Simulation summary

At the PBEsol level, trigonal AgPdSn2 (P-3m1, No. 164) shows a N(E) within ~0.2 eV of EF of 0.350 states/eV per atom, a ⟨vF⟩ of 9.898 10⁵ m/s, a Voigt–Reuss–Hill shear modulus of 23.98 GPa, an aggregate Young's modulus Y (VRH) of 66.25 GPa, a single-crystal elastic constant C11 of 112.2 GPa and a single-crystal elastic constant C12 of 92.69 GPa.

At the r²SCAN level, tetragonal NbAl (I41/amd, No. 141) shows a N(E) within ~0.2 eV of EF of 0.523 states/eV per atom, a ⟨vF⟩ of 4.720 10⁵ m/s, a direction-averaged Drude plasma frequency of 4.475 eV, an ωp (basal plane) of 3.785 eV, a Drude plasma frequency for light polarized along c of 5.604 eV and an orientation-averaged ρλ product of 12.96 10⁻¹⁶ Ω m².

At the r²SCAN level, cubic LiMgAgSn (F-43m, No. 216) shows a N(E) within ~0.2 eV of EF of 0.163 states/eV per atom and a ⟨vF⟩ of 9.002 10⁵ m/s.

According to WC, TiTaSi2 (R-3m) has a N(E) within ~0.2 eV of EF of 0.604 states/eV per atom and a ⟨vF⟩ of 4.049 10⁵ m/s.

At the RPBE level, tetragonal InBSb2 (P-4m2, No. 115) (remark: doubtful) shows a N(E) within ~0.2 eV of EF of 0.098 states/eV per atom.

At the PBE level, hexagonal Na (P63/mmc, No. 194) shows a N(E) within ~0.2 eV of EF of 0.465 states/eV per atom, a ⟨vF⟩ of 10.55 10⁵ m/s, a direction-averaged Drude plasma frequency of 6.160 eV, an ωp (basal plane) of 6.136 eV, a Drude plasma frequency for light polarized along c of 6.206 eV and an orientation-averaged ρλ product of 14.06 10⁻¹⁶ Ω m². In the lab, Na (Im-3m) shows a plasma energy of 5.91 eV (from optical plasma edge, core polarisation neglected) and a plasma energy of 5.7 eV (by fitting optical data). In the lab, Na (bcc, Im-3m) shows a plasma energy of 5.71 eV (optical).

According to PBEsol, face-centered cubic Ir (at a pressure of 10 GPa) has a N(E) within ~0.2 eV of EF of 0.857 states/eV per atom, a ⟨vF⟩ of 8.303 10⁵ m/s, a direction-averaged Drude plasma frequency of 11.00 eV and an orientation-averaged ρλ product of 3.617 10⁻¹⁶ Ω m². As measured, Ir (Fm-3m) has a product of resistivity and mean free path of 3.8 10⁻¹⁶ Ω m² (film, 295 K, by Fuchs' model, Fuchs-Sondheimer fit of resistivity against thickness).

At the PBEsol level, cubic TaCo3 (Pm-3m, No. 221) (at the lattice parameters of TaIr3) shows a N(E) within ~0.2 eV of EF of 1.091 states/eV per atom, a ⟨vF⟩ of 1.942 10⁵ m/s, a DOS spin polarization near EF of -89.24 % and a largest atomic spin magnetic moment of 0.809 μ_B.

According to PBEsol, rock-salt ScAs has a N(E) within ~0.2 eV of EF of 0.139 states/eV per atom, a Voigt–Reuss–Hill shear modulus of 57.94 GPa, an aggregate Young's modulus Y (VRH) of 143.9 GPa, a single-crystal elastic constant C11 of 214.7 GPa, a single-crystal elastic constant C12 of 32.13 GPa and a single-crystal elastic constant C44 of 42.38 GPa.

At the PBE level, AgCuSn2 (Pmm2) (on the lattice of AgCuAl2) shows a N(E) within ~0.2 eV of EF of 0.333 states/eV per atom.

At the PBEsol level, tetragonal ZrHfCN (P4/mmm, No. 123) shows a N(E) within ~0.2 eV of EF of 0.234 states/eV per atom, a ⟨vF⟩ of 8.520 10⁵ m/s, a Voigt–Reuss–Hill shear modulus of 193.6 GPa, an aggregate Young's modulus Y (VRH) of 465.6 GPa, a single-crystal elastic constant C11 of 508.5 GPa and a single-crystal elastic constant C12 of 166.1 GPa.

At the LAK level, tetragonal NaAlGe (P4/nmm, No. 129) (remark: doubtful) shows a N(E) within ~0.2 eV of EF of 0.088 states/eV per atom.